Simulation summary

Ti<sub>2</sub>HfCN<sub>2</sub> (space group Imm2, no. 44), -0.5% strain applied along the [100] axis | DFT (PBEsol) | maximum first-shell Hf–neighbour separation r<sub>max</sub> 2.218 angstrom | average lateral strain 0.110 %
MgGeAs2 (space group Pna21) | vdW-DF-cx | average electron effective mass 0.06 m₀
Sn3CdMgSe5 (space group Cm) | PET-MAD-S 1.6 (machine-learned potential) | lowest q = 0 optical phonon frequency ν<sub>opt</sub> (minus sign if imaginary) 26.59 cm^-1
Li<sub>2</sub>AgAl (space group F-43m, no. 216) | DFT (LDA) | electronic density of states near the Fermi level (within about 0.2 eV) 0.314 states/eV per atom | average v<sub>F</sub> 10.06 10⁵ m/s | intraband plasma frequency ω<sub>p</sub> (isotropic average) 7.743 eV | mean ρ<sub>0</sub> × λ over crystal directions 8.594 10⁻¹⁶ Ω m²
alpha-Si<sub>3</sub>N<sub>4</sub> (space group P31c, no. 159), +0.8% strain applied along the [0001] axis | DFT (PBEsol) | V/N 11 A^3/atom; vs measured: unstrained Si3N4 (P31c): volume = 10.49 Å³/atom (diffraction)
Sr<sub>2</sub>TiRuO<sub>6</sub> (space group P4/mbm, no. 127) | SevenNet-l3i5 (machine-learned potential) | V/N 12 A^3/atom
W<sub>3</sub>Mn<sub>3</sub>B<sub>4</sub> (space group Amm2, no. 38) | optB86b-vdW | electronic density of states near the Fermi level (within about 0.2 eV) 0.560 states/eV per atom | degree of spin polarisation around E<sub>F</sub> 15.04 % | largest local spin magnetic moment μ<sub>spin</sub> 1.894 μ_B
MgGeN2 (space group R-3m), +2% biaxial strain in the (0001) plane | DFT (PBEsol) | out-of-plane strain ε<sub>⊥</sub> for the (0001) orientation -0.496 %
NbW<sub>2</sub>Mo (space group Pm, no. 6) | PET-MAD-S 1.6 (machine-learned potential) | enthalpy of formation 0.0 eV per atom
KSrZrNbO<sub>6</sub> (space group P4/nmm, no. 129) | DFT (PBEsol) | enthalpy of formation -3.0 eV per atom
MgCdZnO<sub>3</sub> (space group P3m1, no. 156), +1.5% [1-100] uniaxial strain, lateral dimensions fixed | DFT (PBE) (remark: doubtful) | hole eff. mass (directional harmonic avg.) 1.145 m₀
Pd<sub>2</sub>Ni<sub>2</sub>GeSi<sub>3</sub> (space group Pm, no. 6), under biaxial strain of +0.5% in the (001) plane | DFT (PBEsol) | maximum first-shell Ge–neighbour separation r<sub>max</sub> 2.528 angstrom | out-of-plane strain ε<sub>⊥</sub> for the (001) orientation -0.539 %
B2 AlRu | r²SCAN+SOC | bulk modulus K 221 GPa; vs measured: bulk modulus = 208 GPa (polycrystal, experimental column of Table 8)
SrRuO3 (space group P4/mbm) | DFT (LDA) | net spin moment 0.3 Bohr magnetons per atom; vs measured: SrRuO3 (orthorhombic perovskite, Pnma): saturation moment per atom = 0.32 μB (single crystal, magnetization)
NiAl<sub>2</sub> (space group I4/mmm, no. 139) | DFT (r2SCAN) | lowest q = 0 optical phonon frequency ν<sub>opt</sub> (minus sign if imaginary) 210.4 cm^-1
NiAl<sub>3</sub> (space group R-3m, no. 166), under biaxial strain of -0.75% in the (0001) plane | DFT (PBEsol) | lattice parameter along the a axis 2.795 angstrom | ρ<sub>calc</sub> 4.121 g/cm3 | mean distance to the closest neighbouring atom 2.531 angstrom | shortest Al–X distance (X in the first shell) 2.443 angstrom | maximum first-shell Al–neighbour separation r<sub>max</sub> 2.829 angstrom | out-of-plane strain ε<sub>⊥</sub> for the (0001) orientation 0.538 %; vs measured: unstrained NiAl3 (ε, Pnma): density = 3.95 g/cm³